crystal & symmetry & system & method & remark & result & measured \\
\hline
CdBr2 & - & sheet, two layers, parallel, Br over Cd & r²SCAN+D3(BJ) & - & a-axis lattice constant 3.988 Å; average nearest-neighbor distance 2.785 Å; out-of-plane distance between the outermost atoms 9.474 Å; center-to-center interlayer distance 6.337 Å & - \\
NiCrAs & Pmm2 & - & PET-OMat-S (machine-learned potential) & - & enthalpy of formation -0.08 eV/atom & - \\
PbSb$_{2}$Te$_{4}$ & - & 2D slab, bilayer, 0° twist, Te atop Te & rev-vdW-DF2 & - & a-axis lattice constant 4.360 Å; average nearest-neighbor distance 3.097 Å; out-of-plane distance between the outermost atoms 26.35 Å; center-to-center interlayer distance 15.09 Å & - \\
ordered W$_{0.5}$Mo$_{0.5}$SeS & P3m1 & superlattice, 4/4 stacking & GFN1-xTB (tight binding) & - & conduction-band effective mass 0.82 mₑ & - \\
InHf & Pnma & - & GGA-PBEsol & - & mean atomic volume 21.9 Å³ per atom & - \\
B2 rubidium chloride & - & - & GGA-PBE & - & polycrystalline shear modulus in the Voigt-Reuss-Hill approximation 8.72 GPa; modulus of elasticity (Hill average) 22.35 GPa; elastic stiffness c11 39.96 GPa; elastic stiffness c12 5.54 GPa; elastic stiffness c44 5.33 GPa; VRH Poisson's ratio 0.281 & RbCl (NaCl structure, Fm-3m): Young's modulus = 19.73 GPa (polycrystal, 298 K, Voigt-Reuss-Hill average of single-crystal constants, from single-crystal elastic constants), Poisson's ratio = 0.298 (polycrystal, 298 K, Voigt-Reuss-Hill average of single-crystal constants, from single-crystal elastic constants); RbCl (rock salt, Fm-3m): shear modulus = 7.64 GPa (300 K, Hill average of single-crystal elastic constants, ultrasonic pulse) \\
AlPtCoNb & Pmmm & - & GGA-PBEsol & - & enthalpy of formation -0.43 eV/atom & - \\
MoSTe & - & 2D slab, 180°-twisted bilayer with S in the hollow position & r2SCAN meta-GGA & doubtful & conduction band minimum below the vacuum level 3.32 eV & - \\
TiZnCSe & Pmm2 & - & GGA-PBE & - & enthalpy of formation -0.19 eV/atom & - \\
ordered AgIn$_{0.5}$Ga$_{0.5}$Se$_{2}$ & I-4 & superlattice, 1/1 stacking & PBEsol0 & - & calculated band gap E$_{g}$ 1.72 eV & AgIn0.5Ga0.5Se2 (alloy, I-42d): band gap = 1.4 eV (optical transmission edge) \\
indium(II) sulfide & - & 2D slab, bilayer, 0° twist, S atop S & HSE06 hybrid DFT & - & E$_{vac}$ − E$_{VBM}$ 6.71 eV & - \\
ordered Al$_{0.25}$In$_{0.25}$Ga$_{0.5}$Sb & P222 & superlattice, 1/1 stacking & r2SCAN meta-GGA & - & enthalpy of formation 0.06 eV/atom & - \\